Calculated properties

witherite (BaCO$_3$), (210) surface plane; DFT (r2SCAN); surface energy γ: 0.46 J/m²
triclinic BiTaO$_4$; hybrid DFT (HSE06); calculated E$_{gap}$: 4.12 eV [measured: band gap 2.77 eV (powder, UV-visible diffuse reflectance)]
gamma-In$_2$S$_3$ (P-3m1); r²SCAN+rVV10; density ρ: 4.78 g/cm^3; energy relative to the most stable decomposition products: 34 meV per atom; cohesive energy (E$_{coh}$): 3.64 eV atom⁻¹ [measured: density 4.75 g/cm³ (γ, layered, stabilised with As); In2S3 (I41/amd): cohesive energy 3.45 eV per atom (heats of formation)]
ε-Ag$_2$V$_4$O$_{11}$ (C2/m); r²SCAN+rVV10; shear modulus: 37 GPa; Young's modulus (Y): 99 GPa
UCoAl$_4$ (P-62m); DFT (r2SCAN); calculated E$_{gap}$: 0.00 eV
liberite (Li$_2$BeSiO$_4$); DD-r²SCANH; calculated E$_{gap}$: 10.38 eV
GdSI (Pmmn); r²SCAN+rVV10; enthalpy of formation: -2.03 eV atom⁻¹
Fe$_3$Co$_4$Ga (P4/mmm), (100) surface plane; DFT (r2SCAN); r2SCAN-calculated hydrogen adsorption energy ΔE_H: -0.72 eV; r2SCAN-calculated sulfur adsorption energy ΔE_S: -2.64 eV; r2SCAN-calculated ΔΔE_ads(H − S): 1.92 eV
AgAlGeSe$_4$ (I-4); DFT (r2SCAN); r2SCAN high-frequency relative permittivity: 6.99
CuAlOS (P4/nmm); DFT (r2SCAN); shear modulus: 42 GPa; Young's modulus (Y): 113 GPa
Fe13Ga3 (Amm2), (100) surface; DFT (r2SCAN); adsorption energy of intact N$_2$ (r²SCAN): -0.28 eV
YMoO$_3$ (Pnma); r²SCAN+rVV10; enthalpy of formation: -2.86 eV atom⁻¹